First-principles data

ordered Sn0.5Ge0.5S [Pmn2_1], at 4 GPa by DFT-LDA (remark: without LO-TO splitting) => top optical phonon 308 cm⁻¹
ordered In0.75Ga0.25Se0.75S0.25 [P3m1] by PBE+D3(BJ) (remark: without LO-TO splitting) => top optical phonon 275 cm⁻¹
NiPtCu2 [Cmmm] by EAM (force field) (remark: without LO-TO splitting) => top optical phonon 285 cm⁻¹
L12 NiAu3, at 4 GPa by EAM (force field) (remark: without LO-TO splitting) => top optical phonon 165 cm⁻¹
B2 cobalt aluminide [Pm-3m], uniaxial [111] strain of +1.5% by GGA-PBE (remark: without LO-TO splitting) => top optical phonon 337 cm⁻¹
Al2CuCGe [P3m1] by PET-OMAD-S (machine-learned potential) (remark: without LO-TO splitting) => top optical phonon 660 cm⁻¹
beta-NaFeO2-type lithium indium selenide by GGA-PBEsol (remark: without LO-TO splitting) => top optical phonon 352 cm⁻¹
spinel germanium nitride by GGA-PBE (remark: without LO-TO splitting) => top optical phonon 795 cm⁻¹ [measured: highest zone-centre phonon = 854 cm⁻¹ (polycrystal, Raman)]
AlFe6SbN2 [Fm-3m] by PET-OMat-S (machine-learned potential) (remark: without LO-TO splitting) => top optical phonon 660 cm⁻¹
Ba2SrSn3O9 [P4/mmm] by rigid-ion Morse (force field) (remark: without LO-TO splitting) => top optical phonon 736 cm⁻¹
Ba3BPO3 [P63/mmc], +1% biaxial strain in the (0001) plane by r²SCAN (remark: without LO-TO splitting) => top optical phonon 1188 cm⁻¹
ordered Mg0.25Hg0.25Zn0.5Te [Cm] by PET-OMat-S (machine-learned potential) (remark: without LO-TO splitting) => top optical phonon 263 cm⁻¹
Pb2TiSnO6 [P4/mmm] by SevenNet-0 (machine-learned potential) (remark: without LO-TO splitting) => top optical phonon 715 cm⁻¹
ZnAc2Ge [Fm-3m] by DFT-LDA (remark: without LO-TO splitting) => top optical phonon 127 cm⁻¹
germanium monosulfide, nanosheet by GGA-PBE (remark: doubtful: it relaxed to a cell whose proportions differ from the given one's by over 8%; without LO-TO splitting) => top optical phonon 335 cm⁻¹
SnGeSi4 [P3m1], uniaxial ε_[1-100] = +1.5%, ε_⊥ = 0 by MACE-MPA-0 (machine-learned potential) (remark: without LO-TO splitting) => top optical phonon 390 cm⁻¹